Computed values

When MgCuZn4O6 (P3m1) (under 2 GPa) is calculated with CHGNet 0.3.0 (machine-learned potential), the volume is 12.1 Å³/atom.

When Sn5S4Se (Immm) (+2% biaxial strain in the (001) plane) is calculated with PBE, the volume is 26.2 Å³/atom.

When AlN (P6_3/mmc) is calculated with LDA, the volume is 14.8 Å³/atom. Experimentally, AlN (P63mc) has a volume of 10.43 Å³/atom (diffraction).

When GeSi5 (P3m1) is calculated with PBEsol, the volume is 20.4 Å³/atom.

When Sn2GeSi (P3m1) (under biaxial strain of -0.75% in the (0001) plane) is calculated with LDA, the volume is 26.2 Å³/atom.

When Hf3ZrO8 (I-42m) is calculated with SevenNet-l3i5 (machine-learned potential), the volume is 11.4 Å³/atom.

When LaRu2P2 (I4/mmm) (under biaxial strain of +2.4% in the (110) plane) is calculated with CHGNet 0.3.0 (machine-learned potential), the volume is 18.2 Å³/atom.

When Hf3Ge3N8 (R3) is calculated with PET-MAD-S 1.6 (machine-learned potential), the volume is 13.3 Å³/atom.

We ran PBE on Al3PAs2 (I-4m2) (+2.4% uniaxial strain along [001]) and found that its volume is 22.8 Å³/atom.

When BaPbTi2O6 (Amm2) is calculated with PBEsol, the volume is 12.6 Å³/atom.

We ran PBEsol on LaGaAs (I-4m2) and found that its volume is 23.0 Å³/atom.

When In2SbBi (P4mm) is calculated with PBE+D3(BJ), the volume is 28.6 Å³/atom.

We ran MACE-MPA-0 (machine-learned potential) on Ta2O5 (Pmm2) (remark: doubtful) and found that its volume is 12.8 Å³/atom. When Ta2O5 (Pmmm) is measured, the volume is 12.73 Å³/atom (diffraction).

We ran SevenNet-0+D3(BJ) (machine-learned potential) on NaBiHf2O6 (P4/mmm) and found that its volume is 13.6 Å³/atom.

When Pt2ZnSn (F-43m) (at 8 GPa) is calculated with rev-vdW-DF2, the volume is 16.4 Å³/atom.

When Li2AuSn (F-43m) is calculated with PBEsol, the volume is 16.8 Å³/atom. Experiment gives it a volume of 16.68 Å³/atom (diffraction).